Computed values

At the HSE06 level, In2CN2O2 in P63/mmc shows a calculated energy band gap of 3.33 eV. At the r2SCAN level, hexagonal zinc molybdenum nitride ZnMoN2 in P-6m2, No. 187 shows a calculated energy band gap of 0.00 eV. According to HSE06, triclinic Ag2CdSSiTe3 in P1, No. 1 (P1 atomic arrangement with 67% mixed pairs) has a calculated energy band gap of 1.65 eV. At the TASK level, δ-AuSn in P63/mmc, No. 194 (+1.5% [0001] uniaxial strain, lateral dimensions fixed) shows a calculated energy band gap of 0.00 eV. Experimentally, unstrained AuSn (B8_1, P63/mmc) has a band gap of 0 eV (a metal, no gap). According to HSE06, perovskite BiO3Sr ((010)-plane biaxial strain: +1.5%) has a calculated energy band gap of 1.22 eV. According to rVV10+SOC, CdI2-type Br2Fe (up-up-down magnetic order) has a calculated energy band gap of 0.00 eV. At the r2SCAN+rVV10 level, rhombohedral lead tin sulfide Pb4SnS5 in R-3m, No. 166 shows a calculated energy band gap of 0.38 eV. Experiment gives Pb0.8Sn0.2S (alloy, Pnma) a band gap of 1.22 eV (295 K, diffuse reflectance). According to PBE0, orthorhombic nickel tantalum oxide NiTa2O6 in Cmmm, No. 65 (remark: not the ground state) has a calculated energy band gap of 3.66 eV. According to rMS-RPBEl, tetragonal silver aluminum sulfide AgAl2S4 in P-42m, No. 111 has a calculated energy band gap of 0.00 eV. According to HSE06, tetragonal AsTeU in P4/nmm, No. 129 has a calculated energy band gap of 0.00 eV. Experiment gives AsTeU (UGeTe type, I4/mmm) a band gap of 0 eV (metallic, no gap). According to PBEsol, monoclinic niobium arsenide NbAs2 in C2/m, No. 12 ((100)-plane biaxial strain: -1%) has a calculated energy band gap of 0.00 eV. Experiment gives unstrained NbAs2 (C2/m) a band gap of 0 eV (a metal, no gap). According to PBEsol, tetragonal lead chromium fluoride PbCrF6 in I4/m, No. 87 has a calculated energy band gap of 0.00 eV. According to HSE06, orthorhombic aluminum selenide Al2Se3 in Pna21, No. 33 (+1.6% [100] uniaxial strain, lateral dimensions fixed) has a calculated energy band gap of 1.76 eV. When unstrained Al2Se3 (defect wurtzite, P63mc) is measured, the band gap is 3.1 eV (300 K). At the rVV10 level, tetragonal ordered Hf0.5Zr0.5TiMnRu in P-4m2, No. 115 shows a calculated energy band gap of 0.00 eV. According to PBEsol, orthorhombic Pt-Pd-Al compound PtPd2Al in Fmmm, No. 69 (+2% strain applied along the [100] axis) has a calculated energy band gap of 0.00 eV. At the r2SCAN level, orthorhombic Nb-Co compound Nb15Co in Cmmm, No. 65 (-0.8% strain applied along the [010] axis) shows a calculated energy band gap of 0.00 eV.